DFT results

rocksalt silver monochloride (Fm-3m)
functional: HSE06
calculated smallest direct band-gap energy E_g,dir: 4.53 eV
lab value: smallest direct gap 5.1 eV (roughly, at an unstated temperature, from the absorption edge)

La2O3 (lanthanum(III) oxide) (Pnma)
functional: PBEsol
average volume per atom: 15.4 Å³/atom
lab value: La2O3 (Ia-3): volume 18.62 Å³/atom (diffraction)

AgBiP2Se6 (R-3)
functional: r²SCAN+rVV10
formation enthalpy: -0.24 eV/atom

Hf2NiP2 (P6_3/mmc)
functional: r2SCAN
mass density: 10.21 g/cm^3
cohesive energy per atom: 6.12 eV/atom
DOS(E_F): 0.14 per eV per atom

Zn2(NH2)P (Cm)
functional: r2SCAN
average volume per atom: 13.3 Å³/atom

Bi2FeOs3O14 (C2/m)
functional: r2SCAN
largest site-resolved magnetic moment: 3.62 μB
magnetisation μ_0M: 0.09 T
abs(P(E_F)): 31 %
ferromagnetic stabilization energy relative to the lowest competing magnetic order: 22 meV per magnetic atom

Tl4TbTe5 (C2/m)
functional: r²SCAN+rVV10
remark: 4f moments left out
magnetic moment: 0.00 μB per atom

Ac3BiSe3 (C2)
functional: r²SCAN+rVV10
mass density: 8.51 g/cm^3
cohesive energy per atom: 5.23 eV/atom

CaLuAgTe3 (R3m), temperature: 300
functional: Boltzmann equation in PET-MAD (on a structure that the potential relaxed and DFT didn't)
κ-weighted median phonon MFP (MLIP, BTE, 300 K): 47.3 nm

TaCoB2 (Pnma)
functional: r2SCAN
compression modulus: 314 GPa

YTa4C5 (I4/m)
functional: r2SCAN
mass density: 12.27 g/cm^3
cohesive energy per atom: 8.02 eV/atom
DOS(E_F): 0.26 per eV per atom

ScRe (Pm-3m)
functional: r2SCAN
compression modulus: 160 GPa

LiEuH3 (Pm-3m)
functional: HSE06
formation enthalpy: -0.57 eV/atom

LiPd2Cu (P4/mmm)
functional: r2SCAN
mass density: 8.99 g/cm^3
formation energy ΔE_cp relative to the most competing phases: -20 meV per atom
cohesive energy per atom: 3.72 eV/atom
DOS(E_F): 0.28 per eV per atom

ScAuSi (F-43m)
functional: r2SCAN
formation enthalpy: -0.74 eV/atom

full-Heusler Ru2VGe
functional: r2SCAN
largest site-resolved magnetic moment: 1.04 μB
magnetisation μ_0M: 0.22 T
abs(P(E_F)): 98 %
ferromagnetic stabilization energy relative to the lowest competing magnetic order: 4 meV per magnetic atom

KB6 (potassium hexaboride) (Pm-3m)
functional: PBE
compression modulus: 133 GPa

K2CN2 (dipotassium cyanamide) (C2/m)
functional: r²SCAN+rVV10
compression modulus: 37 GPa

CsLiSO4 (caesium lithium sulphate) (P31c)
functional: HSE06
calculated smallest direct band-gap energy E_g,dir: 7.25 eV

RbYTe2 (R-3m)
functional: HSE06
average volume per atom: 37.6 Å³/atom

NiRh2O4 (I41/amd)
functional: r²SCAN+U
average volume per atom: 10.9 Å³/atom

TlLaTe2 (Fm-3m)
functional: HSE06
calculated smallest direct band-gap energy E_g,dir: 1.39 eV

HgCdTe2 (P212121)
functional: r²SCAN+rVV10
magnetic moment: 0.00 μB per atom

Cs2S3 (dicesium trisulfide) (Cmc2_1)
functional: r²SCAN+rVV10
mass density: 3.60 g/cm^3
formation energy ΔE_cp relative to the most competing phases: -43 meV per atom
cohesive energy per atom: 3.18 eV/atom
lab value: density 3.47 g/cm³

CrBr2F2 (Cmmm)
functional: r²SCAN+rVV10
largest site-resolved magnetic moment: 2.39 μB
magnetisation μ_0M: 0.00 T
ferromagnetic stabilization energy relative to the lowest competing magnetic order: -14 meV per magnetic atom

Lu3AuAl5 (P-62m)
functional: r2SCAN
average volume per atom: 19.7 Å³/atom

UGaGe (Cc)
functional: r2SCAN
largest site-resolved magnetic moment: 2.55 μB
magnetisation μ_0M: 0.54 T
abs(P(E_F)): 32 %
ferromagnetic stabilization energy relative to the lowest competing magnetic order: 12 meV per magnetic atom

GaBS3 (P6_1)
functional: HSEsol
average volume per atom: 17.0 Å³/atom

Ca3CrN3H (P6_3/m)
functional: PBE
magnetic moment: 0.00 μB per atom

Na4SiSe4 (P4_2/nmc)
functional: r²SCAN+rVV10
G: 4.7 GPa
modulus of elasticity in tension: 12.9 GPa

W8AlGe (P4mm)
functional: PBE
average volume per atom: 15.8 Å³/atom

Y2FeAl4Ge2 (I4/mmm)
functional: r2SCAN
largest site-resolved magnetic moment: 1.18 μB
magnetisation μ_0M: 0.00 T
abs(P(E_F)): 0.0 %
ferromagnetic stabilization energy relative to the lowest competing magnetic order: -48 meV per magnetic atom